Task: estimate the r2SCAN result for glauberite Na2Ca(SO4)2.
Answer: formation energy per atom -2.16 eV/atom

Q: What does r2SCAN give for the (116) surface of MgGeP2 (space group I-42d) (remark: may be polar)?
A: The specific surface energy is 0.89 J m⁻².

Q: What does r2SCAN give for hexagonal Hf2CSb (space group P63/mmc)?
A: The net spin moment is 0.00 μB per atom.

Task: estimate the the RPA on the bulk modulus (on r2SCAN's orbitals) result for orthorhombic ScNiSi3 (space group Cmmm).
Answer: bulk modulus K calculated within the RPA 129 GPa

Q: What does r2SCAN give for Ti2FeRu3Rh2B2 (space group P2/m)?
A: The calculated bandgap is 0.00 eV.

Q: What does r2SCAN+U+rVV10 give for alpha-MnMoO4 (space group C2/m)?
A: The mean atomic volume is 14.2 A^3/atom.
Experiment gives it a volume of 14.23 Å³/atom (diffraction).

Task: estimate the r2SCAN result for rhombohedral K4ZnP2 (space group R-3m).
Answer: volumetric mass density 1.97 g/cc, formation energy with respect to competing phases -75 meV per atom and cohesive energy (E_coh) 2.19 eV/atom

Task: estimate the r2SCAN result for the (0001) surface of Co3Zn2Ge2 (space group R-3m).
Answer: work function φ 4.08 eV

Q: What does r2SCAN+U give for orthorhombic Fe2TeO6 (space group Pbcn)?
A: The highest magnetic moment on any atom is 3.99 μ_B, the magnetic polarization J is 0.00 T and the energetic preference for ferromagnetism over the lowest-lying alternative ordering is -90.8 meV per magnetic atom.
As measured, Fe2TeO6 (P42/mnm) has an ordered moment of 4.19 μB (powder, for Fe, 4.2 K, neutron diffraction).

Task: estimate the r2SCAN+rVV10 result for NiH6C4O6 (space group P21/c).
Answer: net spin moment 0.00 μB per atom

Q: What does derived from VASP (r2SCAN) and from the RPA on formation and cohesion (on r2SCAN's orbitals) give for NbGaGe (space group Cmcm)?
A: The random-phase approximation energy of formation relative to the DFT value is -0.014 eV/atom.

Task: estimate the r2SCAN result for cubic PuTl7 (space group Fm-3m).
Answer: formation energy per atom -0.08 eV/atom

Q: What does r2SCAN+U give for monoclinic Ti2VO5 (space group C2/c)?
A: The volumetric mass density is 4.40 g/cc and the formation energy with respect to competing phases is 11 meV per atom.

Q: What does r2SCAN give for a hexagonal Ti2Al(11-20) slab (space group P63/mmc)?
A: The work function φ is 4.47 eV.

Task: estimate the r2SCAN result for orthorhombic V3AsN (space group Cmcm).
Answer: net spin moment 0.00 μB per atom

Task: estimate the r2SCAN+U result for fresnoite-type Cs2V3O8.
Answer: formation energy per atom -2.47 eV/atom

Task: estimate the derived from the RPA on the spins' coupling (on r2SCAN+U's orbitals) result for triclinic Cu2Mg(PO4)2 (space group P-1).
Answer: RPA energy of the ferromagnetic state relative to the most stable antiparallel order 4.7 meV per magnetic atom

Task: estimate the r2SCAN+U result for monoclinic Na3FeO3 (space group Cc).
Answer: mean atomic volume 13.7 A^3/atom
Experiment gives it a volume of 14.05 Å³/atom (diffraction).

Q: What does r2SCAN give for the (010) surface of KCu2S3 (space group Cmcm)?
A: The specific surface energy is 0.25 J m⁻².

Q: What does diffusion Monte Carlo on cohesion (with LDA's fixed nodes) give for ilmenite-type LiAsO3 (space group R-3)?
A: The DMC cohesive energy is 4.37 eV/atom.

Task: estimate the r2SCAN result for a monoclinic Sc2Mn3Al(201) slab (space group C2).
Answer: specific surface energy 1.76 J m⁻²

Task: estimate the r2SCAN result for monoclinic Hf6C5O (space group C2/m).
Answer: net spin moment 0.00 μB per atom

Q: What does r2SCAN+rVV10 give for monoclinic Na3YCl6 (space group P21/c)?
A: The net spin moment is 0.00 μB per atom.

Task: estimate the diffusion Monte Carlo on cohesion (with LDA's fixed nodes) result for monoclinic Ca2Si5N8 (space group Cc).
Answer: DMC cohesive energy 5.81 eV/atom